Calculated properties

When Na3PO4 (space group Pnma) is calculated with r2SCAN, the mean atomic volume is 13.7 Å³/atom.

We ran r2SCAN on AgPd2Zn (space group Fm-3m) (relaxed from Fm-3m) and found that its B0 is 148 GPa.

When Ti2Cu3Ru (space group Cmmm) is calculated with HSE06, the formation enthalpy is -0.13 eV atom⁻¹.

When Na6GeSO8 (space group I4_1/amd) is calculated with MACE-MPA-0 (machine-learned potential), the B0 is 44 GPa.

We ran LAK on Ti3Co2Cu (space group P-3m1) (remark: doubtful) and found that its mean density of states in a window of roughly ±0.2 eV centred on EF is 0.490 states/eV per atom, its spin polarization around the Fermi energy is 48.39 % and its maximum site-projected spin moment is 1.651 μ_B.

We ran mBJ on LaTaN2O (space group Fmmm) ((001) in-plane biaxial strain of -0.75%) and found that its calculated direct band gap is 1.464 eV. Experiment gives unstrained LaTaN2O (alloy, Imma) a band gap of 2.0 eV (optical measurement).

When SrO (space group Pm-3m) (P = 5 GPa) is calculated with rigid-ion Morse (force field), the mean atomic volume is 14.2 Å³/atom. Experiment gives SrO (Fm-3m) at ambient pressure a volume of 14.99 Å³/atom (diffraction).

We ran r2SCAN on Ca3ScAu4 (space group P4/mmm) (-4.5% equibiaxial strain in (001), other strain components zero) and found that its mean density of states in a window of roughly ±0.2 eV centred on EF is 0.611 states/eV per atom and its direction-averaged in-plane stress σip (positive for tension) is -8.222 GPa.